Calculated properties

C33H33Fe3MoO3P3 in R3; hybrid DFT (HSE06); calculated least direct gap 4.42 eV; calculated band gap with spin-orbit coupling 4.38 eV
NbTaSnO6 in P-31c; hybrid DFT (HSE06); calculated least direct gap 2.80 eV; calculated band gap with spin-orbit coupling 2.38 eV; calculated least direct gap with spin-orbit coupling 2.77 eV
TaK2FrPo4 in I-42m; r2SCAN+rVV10; calculated least direct gap 1.20 eV; calculated band gap with spin-orbit coupling 0.82 eV; calculated least direct gap with spin-orbit coupling 0.82 eV
CoSr2O2Cl2 in I4/mmm; GW (G0W0 from r2SCAN); calculated least direct gap 3.24 eV; calculated band gap with spin-orbit coupling 3.21 eV; quasiparticle weight at valence top 0.69; quasiparticle weight at conduction bottom 0.67
MoSeS in P-6m2; GW (G0W0 from r2SCAN); calculated least direct gap 1.11 eV; quasiparticle weight at valence top 0.74; quasiparticle weight at conduction bottom 0.74; calculated band gap with spin-orbit coupling 0.95 eV; calculated least direct gap with spin-orbit coupling 1.02 eV [experiment: MoSeS (Janus 1H monolayer, P3m1): optical gap 1.75 eV (monolayer, 77 K, photoluminescence)]
GeWF6 in R-3; hybrid DFT (HSE06); calculated least direct gap 2.03 eV
UInLiCl6 in P-31c; hybrid DFT (HSE06); calculated least direct gap 2.80 eV
β-BiAgSe2; hybrid DFT (HSE06); calculated least direct gap 1.39 eV; calculated band gap with spin-orbit coupling 0.39 eV; calculated least direct gap with spin-orbit coupling 0.96 eV [experiment: BiAgSe2 (P-3m1): band gap 0.6 eV (at an unstated temperature)]
TaY2EuO7 in Cmcm; hybrid DFT (HSE06); calculated least direct gap 3.15 eV
NpPbLiCl6 in P-31c; hybrid DFT (HSE06); calculated least direct gap 3.67 eV
Ca2ZnPN in P21/m; hybrid DFT (HSE06); calculated least direct gap 2.14 eV; calculated band gap with spin-orbit coupling 1.68 eV
PdY4O7 in P-1; hybrid DFT (HSE06); calculated least direct gap 3.02 eV; calculated band gap with spin-orbit coupling 2.95 eV